Calculated properties

At the PET-OMat-S (machine-learned potential) level, Ba₂Cu₃O₈Y in P4/mmm ((100) in-plane biaxial strain of -0.75%) shows a volume of 13 Å³/atom.
At the PET-OMat-S (machine-learned potential) level, FeMnPt in Fmm2 (uniaxial strain ε = -1.5% along [001]) shows a volume of 14 Å³/atom.
According to PET-OMat-S (machine-learned potential), Au₄Co₂Fe in R3̄m has a volume of 15 Å³/atom.
At the PET-MAD-S 1.6 (machine-learned potential) level, Al₂Mg₃O₆ in R3m ((0001) in-plane biaxial strain of -0.8%) shows a volume of 10 Å³/atom.
According to DFT-PBE, BrNTi₂ in Pmm2 has a volume of 14 Å³/atom.
According to DFT-PBEsol, ordered Ta₀.₂Nb₀.₈P in P6̄m2 ((0001) in-plane biaxial strain of -1%) has a volume of 15 Å³/atom.
At the DFT-PBEsol level, Ba2ZrSnO6 in P4/mmm (-2.4% biaxial strain in the (001) plane) shows a volume of 14 Å³/atom.
According to DFT-PBEsol, GaInO₆Sc₂ in P6̄m2 (at a pressure of 1.5 GPa) has a volume of 12 Å³/atom.
At the SevenNet-0 (machine-learned potential) level, CSi₅ in P3m1 shows a volume of 16 Å³/atom.
At the DFT-PBE level, GaSb₂Y in P3m1 shows a volume of 36 Å³/atom.
At the DFT (LDA) level, BaHgO₂ in R3̄m (uniaxial strain ε = +2.4% along [11̄00]) shows a volume of 22 Å³/atom. Experimentally, unstrained BaHgO2 (P6322) has a volume of 20.59 Å³/atom (diffraction).
At the DFT-PBEsol level, alpha-Cr shows a volume of 11 Å³/atom. When it is measured, the volume is 11.99 Å³/atom (diffraction).